DFT results

| Formula | Symmetry | System | Theory | Remark | Result | expt. |
|---|---|---|---|---|---|---|
| LaZrGe | P4/nmm | neutral Zr vacancy defect (VZr), 24-atom simulation cell | r²SCAN | - | average outward relaxation of the first-neighbor shell around the defect -0.095 angstrom; maximum atomic displacement in the host lattice 0.377 angstrom | - |
| potassium bismuth sulfide (KBiS₂) | P3̄m1 | - | PET-OMAD-S (machine-learned potential) | - | volume per atom 26.9 Å³ per atom | KBiS2 (R-3m): volume 27.18 Å³/atom (293 K, diffraction) |
| β-selenium dioxide | - | Ir atom occupying a Se lattice site (IrSe) (site 2 of 2), 1/8 substitution | LDA | doubtful | calculated max. energy gap near EF 0.828 eV | - |
| MoNiCu₂(110) | P4mm | 5.5 Å thin film | LDA | doubtful: it includes the strain energy of another functional's geometry | surface formation energy 2.64 J m⁻² | - |
| CoNiAgAl₃ | I4/mmm | - | HSE06 | - | calculated energy band gap 0.00 eV | - |
| In2Ge2O7 | Fd-3m | Te substituting for Ge, 1 in 8 | PBE0 | - | calculated max. energy gap near EF 2.730 eV; calculated energy gap between occupied and unoccupied states 2.730 eV | undoped In2Ge2O7 (C2/m): band gap 4.43 eV |
| Y4ScSb5 | - | (100) film, about 14 Å thick ({310} on the underlying cubic axes), with Lu for the outermost Y | PBEsol | - | D(E) averaged from about 0.2 eV below to about 0.2 eV above EF 0.186 states/eV per atom | - |
| Ag₂SnTe₃ | Cc | Sb atom occupying a Te lattice site (SbTe) (site 3 of 3), doped with 5.56% antimony | r²SCAN | - | cell length a 7.853 angstrom; unit-cell parameter b 13.66 angstrom; c lattice constant 7.897 angstrom; ⟨d⟩ from the doped site to its 4 NNs 2.721 angstrom; lattice volume change on a per-atom basis -0.432 % | - |
| BeTlBr₃(001) | C2/m | 16.3 Å thin film | GAM | - | valence band maximum below the vacuum level 6.43 eV | - |
| BaAg4As2 | P42/mnm | (001) surface, 8.6 Å film | PBEsol | - | D(E) averaged from about 0.2 eV below to about 0.2 eV above EF 0.291 states/eV per atom | - |
| thallium(I) oxide (Tl₂O) | R3̄m | two-dimensional (2D) nanosheet, 4L | r2SCAN+rVV10 | - | calculated lowest direct bandgap 1.060 eV | - |
| gamma-molybdenum monocarbide | - | Ni atom occupying a Mo lattice site (NiMo), 1/18 substitution | PBEsol | - | substitution energy E_sub 3.16 eV | - |
| Ba2BiNbO6 | R3 | neutral Ba vacancy (site 2 of 2), 30-atom cell | SCAN+rVV10 | doubtful | total magnetization of the cell 0.250 μB; maximum spin magnetic moment on a single atom 0.066 μB | - |
| CrRh2Te4 | C2/m | (001) surface, 17.8 Å film | MACE-MPA-0 (machine-learned potential) | - | surface formation energy 0.84 J m⁻² | - |
| KClF2 | R-3m | (11-20) surface, 6.5 Å film | HSEsol | - | valence band maximum below the vacuum level 7.28 eV | - |
| niobium diselenide (NbSe₂) | P6₃/mmc | Ge atom occupying a Se lattice site (GeSe) (site 2 of 2), 1/32 substitution | optB88-vdW | - | D(E) averaged from about 0.4 eV below to about 0.4 eV above EF 0.629 states/eV per atom | - |